Volume: calculated and measured

UAs (Fm-3m). Experiment gives 23.96 Å³/atom (diffraction). Calculations give 24.22 Å³/atom with SevenNet-0 (machine-learned potential), 24.14 Å³/atom with MACE-MPA-0 (machine-learned potential), 22.31 Å³/atom with DFT-LDA, 24.24 Å³/atom with SevenNet-l3i5 (machine-learned potential), 26.1 Å³/atom with r2SCAN meta-GGA, 22.97 Å³/atom with DFT (PBEsol), 23.36 Å³/atom with MS-PBEl and 25.08 Å³/atom with rVV10.

C8H4O6U (C2/c). Experiment gives 11.80 Å³/atom (293 K, diffraction). Calculations give 11.37 Å³/atom with r2SCAN+rVV10.

C6H2BrF3 (Pc). In the lab it is 13.12 Å³/atom (120 K, diffraction) and 13.63 Å³/atom (270 K, diffraction). Calculations give 12.43 Å³/atom with r2SCAN+rVV10.

RbSn2(PO4)3 (R-3). Measurements give 13.39 Å³/atom (293 K, diffraction). Calculations give 13.51 Å³/atom with DFT (PBEsol), 13.43 Å³/atom with r2SCAN meta-GGA, 14.14 Å³/atom with MACE-MPA-0 (machine-learned potential) and 13.4 Å³/atom with PET-MAD-S 1.6 (machine-learned potential).

LiBaAlF6 (P21/c). Measurements give 12.84 Å³/atom (296 K, diffraction). Calculations give 12.78 Å³/atom with r2SCAN meta-GGA.

K2NaInAs2 (Ibam). Experiment gives 29.26 Å³/atom (diffraction). Calculations give 28.28 Å³/atom with PET-MAD-S 1.6+D3(BJ) (machine-learned potential), 29.06 Å³/atom with DFT (PBEsol), 28.44 Å³/atom with r2SCAN+D3(BJ), 28.7 Å³/atom with r2SCAN+rVV10, 29.55 Å³/atom with HSE06 hybrid DFT, 28.62 Å³/atom with HSEsol and 30.3 Å³/atom with DFT (PBE).

Th11Ru12C18 (I-43m). Experiment gives 15.21 Å³/atom (diffraction). Calculations give 15.36 Å³/atom with r2SCAN meta-GGA.

RbAuF4 (I4/mcm). In the lab it is 18.86 Å³/atom (diffraction). Calculations give 19.94 Å³/atom with PBE0, 20.73 Å³/atom with DFT (PBE), 19.96 Å³/atom with HSE06 hybrid DFT, 18.96 Å³/atom with r2SCAN meta-GGA, 18.21 Å³/atom with r2SCAN+rVV10 and 18.81 Å³/atom with HSEsol.